Simulation summary

alpha-V2O5 was studied in PBE+U+D3(BJ)-ATM, where its total (electronic + ionic) dielectric constant equals 15.3. When V2O5 (Pmmn) is measured, the static permittivity is 14.
Within GGA-PBEsol, zinc-blende GeC is found to have a calculated electronic band gap of 1.53 eV.
Within GGA-PBEsol, BaAu2 (space group P6/mmm) is found to have a mean atomic volume of 27.4 Å3/atom. Experiment gives it a volume of 27.44 Å³/atom (diffraction).
Within HSE06@PBE, Al5PAs4 (space group I-4) is found to have a calculated electronic band gap of 2.12 eV.
MnCu2F8 (space group P2_1/c) was studied in PBE+U, where its mean atomic volume equals 12.2 Å3/atom.
Within SevenNet-0 (machine-learned potential), Ni6PtCo3Fe2 (space group Pm) (biaxially strained by +1% in the (010) plane) is found to have a mean atomic volume of 11.4 Å3/atom.
Within GLLB-SC, InGa3P2As2 (space group Pmm2) (+0.5% biaxial strain in the (001) plane) is found to have an electron effective mass of 0.07 m₀.
Within GGA-PBE, InCo22B6 (space group Fm-3m) is found to have a net magnetization of 0.92 Bohr magnetons per atom.
Within rev-vdW-DF2, ZnPbSSe (space group P-6m2) is found to have a mean atomic volume of 29.2 Å3/atom.
Within HSE06@PBE, Zn3MgO4 (space group Cm) (Cm ordered phase, 46% dissimilar pairs) is found to have a calculated electronic band gap of 3.19 eV. Experiment gives Zn3MgO4 (alloy, P63mc) a band gap of 3.83 eV (film, optical absorption).
GaIn6P7 (space group R3m) was studied in SevenNet-0 (machine-learned potential) (remark: without LO-TO splitting), where its highest Γ-point phonon frequency equals 334 cm^-1.
Within WC, Cd4CaSrSb4 (space group P-3m1) (biaxially strained by +0.5% in the (0001) plane) (remark: doubtful: it includes the strain energy of another functional's geometry) is found to have an E(ε) − E(0) of 0.448 meV/atom.
AlGa3P4 (space group P-4m2) was studied in HSE06@PBE, where its calculated electronic band gap equals 2.28 eV.
InBSb2 (space group R3m) was studied in PET-OMat-S (machine-learned potential), where its incompressibility equals 46 GPa.
Within MACE-MPA-0 (machine-learned potential), Zn3PbS4 (space group P3m1) (lattice fixed to that of CdZn3S4) is found to have a minimum optical phonon frequency ω_min at the Γ point (imaginary modes negative) of -26.35 cm^-1.
Within GGA-PBEsol, an isolated sheet of SnVS2Se2 (remark: doubtful) is found to have a near-EF spin polarization of 37.37 % and a maximum atom-resolved spin moment of 0.724 μ_B.
Within r²SCAN, Sc2SrB2O7 (space group R32) is found to have a calculated density of 2.591 g/cm³, a nearest-neighbor distance averaged over all atoms of 1.605 angstrom, an a of 5.136 angstrom, a unit cell dimension c of 26.19 angstrom and an average distance from the Sc site to its 4 nearest neighbors of 1.986 angstrom.
Within GGA-PBEsol, GeSiO4 (space group P-6m2) (lattice fixed to that of HfSiO4) is found to have a nearest-neighbor distance averaged over all atoms of 1.750 angstrom and an average distance from the Ge site to its 4 nearest neighbors of 1.852 angstrom.
Al2GaP2N (space group Imm2) was studied in WC, where its calculated electronic band gap equals 0.77 eV.
Within GGA-PBEsol, GaMg2AgSe4 (space group Pmn2_1) (biaxially strained by +1.2% in the (010) plane) is found to have a mean atomic volume of 25.6 Å3/atom.
Within PBE+D3(BJ), Mo4S3Se3Te2 (space group P3m1) (+1.6% biaxial strain in the (0001) plane) is found to have an a of 3.328 angstrom, a unit cell dimension c of 25.29 angstrom, a calculated density of 6.655 g/cm³, a nearest-neighbor distance averaged over all atoms of 2.520 angstrom, a minimum first-shell distance around S of 2.434 angstrom and a distance from S to its farthest first-shell neighbor of 2.445 angstrom.
Zr2Au2K2PN3 (space group Fmm2) was studied in GGA-PBEsol, where its calculated density equals 5.076 g/cm³, its nearest-neighbor distance averaged over all atoms equals 2.197 angstrom, its a equals 7.037 angstrom, its cell parameter along the b axis equals 8.441 angstrom, its unit cell dimension c equals 16.03 angstrom and its average distance from the K site to its 2 nearest neighbors equals 2.694 angstrom.
Within vdW-DF-cx, VInP2Br2 (space group P-6m2) is found to have a calculated electronic band gap of 0.00 eV.
Ge-III (under uniaxial strain of +2.4% in the [110] direction, other dimensions fixed) was studied in GGA-PBE (remark: doubtful: the k-points may have missed a band edge, or a crossing of bands), where its calculated electronic band gap equals 0.17 eV.